Within PET-OMAD-S (machine-learned potential), RbNiO6I (P312, no. 149) is found to have an atomic volume of 16 Å³/atom. Within PBEsol, BaCaMnCoO5 (I4/mmm) (remark: doubtful) is found to have an atomic volume of 12 Å³/atom. Within PBEsol, In3B2Sb3P2 (C2/m, no. 12) is found to have an atomic volume of 21 Å³/atom. PbS (Cmcm) was studied in r2SCAN+rVV10, where its atomic volume equals 26 Å³/atom. Measurements on PbS (Fm-3m) find a volume of 25.98 Å³/atom (200 K, diffraction). Within PET-OMAD-S+D3(BJ) (machine-learned potential), C5H9NO6S (P-1, no. 2) (+3% uniaxial deformation along [001]) is found to have an atomic volume of 9 Å³/atom. In experiments on unstrained C5H9NO6S (P-1), the volume is 10.08 Å³/atom (295 K, diffraction). Within PET-OMat-S (machine-learned potential), ScMnSi (Pnma, no. 62) is found to have an atomic volume of 16 Å³/atom. Within PET-OMat-S (machine-learned potential), HfPd2NiGe2 (P-4m2, no. 115) is found to have an atomic volume of 17 Å³/atom. NbRu2Al3 (P4/mmm, no. 123) was studied in r2SCAN, where its atomic volume equals 14 Å³/atom. Within MACE-MPA-0+D3(BJ) (machine-learned potential), K3BP2 (C2/c, no. 15) is found to have an atomic volume of 27 Å³/atom. Experimentally, it has a volume of 29.20 Å³/atom (diffraction). Zr5Ru4In (P4/mmm, no. 123) was studied in HSEsol+SOC, where its atomic volume equals 18 Å³/atom. Within rev-vdW-DF2, Sn5Ge3O8 (P4mm, no. 99) ((001)-plane biaxial strain: -2.4%) is found to have an atomic volume of 16 Å³/atom. Zr3Ge4 (Cmcm, no. 63) was studied in PET-MAD-S 1.6 (machine-learned potential), where its atomic volume equals 19 Å³/atom. Within r2SCAN+rVV10, Pd2Te3 (R-3m, no. 166) is found to have an atomic volume of 24 Å³/atom. SnSeTe (I212121) was studied in r2SCAN, where its atomic volume equals 37 Å³/atom. Tl2RuCl2Br4 (C2/m, no. 12) ((010)-plane biaxial strain: -1.5%) was studied in r2SCAN, where its atomic volume equals 29 Å³/atom. Sc2CrAuC (Cmmm, no. 65) (up-up-down spin configuration) was studied in r2SCAN (remark: doubtful), where its atomic volume equals 16 Å³/atom.